First-principles data

Crystal	Space group	System	observed	Theory	Remark	Result
K2ZnSn2Se6	P4/ncc	-	volume = 29.55 Å³/atom (293 K, diffraction)	DFT-r2SCAN	-	volume 30.8 Å³/atom
calcite CaCO3	R-3c	-	shear modulus = 32 GPa (295 K, Voigt-Reuss-Hill average of measured elastic constants), Young's modulus = 88.3 GPa (polycrystal, pressed powder compact, 8 um particles, extrapolated to zero porosity, beam bending), Poisson's ratio = 0.32 (calcite, isotropic polycrystal average), C11 = 146.26 GPa (calcite, single crystal, 298 K), C12 = 55.78 GPa (calcite, single crystal, 300 K), C13 = 53.4 GPa (calcite, single crystal, 298 K)	optB86b-vdW	-	isotropic shear modulus 33.0 GPa; isotropic Young's modulus 87.3 GPa; isotropic Poisson's ratio 0.321; elastic constant C11 158 GPa; elastic constant C12 64.2 GPa; elastic constant C13 59.5 GPa
KIn(TeO3)2	Pnma	on the r2SCAN structure	-	r²SCANh	-	computed least direct gap 4.02 eV
Cs2KMnF6	Fm-3m	-	-	rVV10	-	net magnetic moment 0.40 μB/atom
YPtSb	F-43m	on the r2SCAN structure	band gap = 0.16 eV (high-temperature resistivity)	CAM-B3LYP	-	computed band gap 2.88 eV
inverse perovskite LiBaF3	-	-	static permittivity = 11.71 (cubic)	PBE+D3	-	static dielectric constant 15.9
stibnite Sb2S3	-	-	volume = 24.16 Å³/atom (diffraction)	OFR2	-	volume 24.6 Å³/atom
BiSeI	Pnma	-	band gap = 1.29 eV (powder, diffuse reflectance)	RPBE	it relaxed far from the starting structure	computed band gap 1.90 eV
Na2B8O13	P21/c	-	formation enthalpy = -5902.8 kJ/mol, or -2.6599 eV/atom (298 K)	BLYP	-	formation energy -2.52 eV/atom
BeBr2	Ibam	-	formation enthalpy = -1.28 eV/atom (298 K)	DFT-r2SCAN	-	formation energy -1.17 eV/atom
CsSmCdSe3	Cmcm	structure from r2SCAN with the rVV10 vdW correction	band gap = 2.45 eV (single crystal, (001) face)	TASK	4f levels left out	computed band gap 3.53 eV
tetragonal scheelite BiVO4	-	-	-	rev-vdW-DF2	-	computed least direct gap 2.20 eV